PbSrLi$_2$As$_2$ [P-3m1], on the lattice of Li2SrPbSb2 | PBEsol | median energy of the optical transitions 1.828 eV
AlCo$_2$Si [Fm-3m] | HISS | net moment 0.36 μB/atom
AlAuTa$_2$ [I4/mmm] | PBEsol (remark: doubtful) | Drude plasma energy (along c) 3.929 eV
K2MgTiTe4 [I-42m] | r2SCAN | energy of formation -1.06 eV/atom
ordered Cs$_{0.75}$Rb$_{0.25}$MgBi [I4mm] | MACE-MPA-0 (machine-learned potential) | energy of formation -0.47 eV/atom
Sr$_2$BN$_2$I [R-3m] | LDA (remark: doubtful) | hole mass (harmonic mean over directions) 3.242 m_e
SnAgAu [P4/nmm] | PET-OMAD-S (machine-learned potential) | lowest optical phonon at the zone centre (negative if imaginary) 39.01 cm⁻¹
Ni$_2$PdRuGe$_2$ [P4mm] | r2SCAN+rVV10 | energy of formation -0.29 eV/atom
ordered Sc$_{0.5}$Ga$_{0.5}$N [Pmmn] | PBEsol | volume 10.3 Å³/atom
ordered Na$_{0.5}$Rb$_{0.5}$BiTe$_2$ [C2] | PBEsol+D3(BJ) | calculated smallest direct gap 0.669 eV
Zr$_3$MgN [Pmmm], -3.6% biaxial strain in the (100) plane | PET-OMAD-S (machine-learned potential) | energy relative to the unstrained cell 32.42 meV/atom | mean in-plane stress, positive in tension -8.334 GPa
HfSc$_3$N$_4$ [Cmmm] | MACE-MPA-0 (machine-learned potential) | energy of formation -2.01 eV/atom
CoC2N2S2 [C2/m] | PBE0 (remark: doubtful: the run may have ended in a false, metastable or unconverged electronic or spin state) | calculated band gap 2.47 eV; vs measured: band gap 3.2 eV (powder, diffuse reflectance)
Cu$_3$Zn$_2$Ge [R-3m] | r2SCAN | resistivity times mean free path, ρλ (along c) 11.40 10⁻¹⁶ Ω m²
TiNa$_2$TeO$_6$ [R-3] | HSE06+BSE | binding energy of the lowest direct exciton 0.405 eV | refractive index at 589 nm with excitons 2.183
Ga$_2$SbS [C2/m] | r2SCAN | volume 20.8 Å³/atom
IrScSi [P-62m] | PBEsol | volume 15.4 Å³/atom
Ba2ZrTiN4 [P4mm], +1.2% biaxial strain in the (001) plane | PBEsol+DMFT | largest lasting moment of a d shell in the paramagnet 0.042 μB | largest instantaneous moment of a d shell 1.377 μB
InAl$_2$As$_2$Bi [P3m1] | MS2 | energy of formation -0.23 eV/atom
BaCaLa2Au [P4/mmm] | optB88-vdW (remark: without LO-TO splitting) | top optical phonon 234 cm-1
V2Pt3Zn [P4/mmm], +1.5% uniaxial strain along [001] | SevenNet-l3i5 (machine-learned potential) | energy relative to the unstrained cell 1.341 meV/atom | uniaxial stress, positive in tension 1.935 GPa
ordered PbSe$_{0.2}$Te$_{0.8}$ [R3m] | LDA | volume 39.9 Å³/atom
ScCu4In [F-43m] | TM | density of states within about 0.2 eV of the Fermi level 0.109 states/eV per atom
ordered In$_{0.8}$Al$_{0.2}$P$_{0.8}$Sb$_{0.2}$ [Imm2], -0.75% uniaxial strain along [010] | HSE06 | lattice constant a 4.198 Å | lattice constant b 4.166 Å | lattice constant c 29.82 Å | density 4.661 g/cm³ | mean distance to the nearest neighbour 2.538 Å | shortest distance from P to its first shell of neighbours 2.423 Å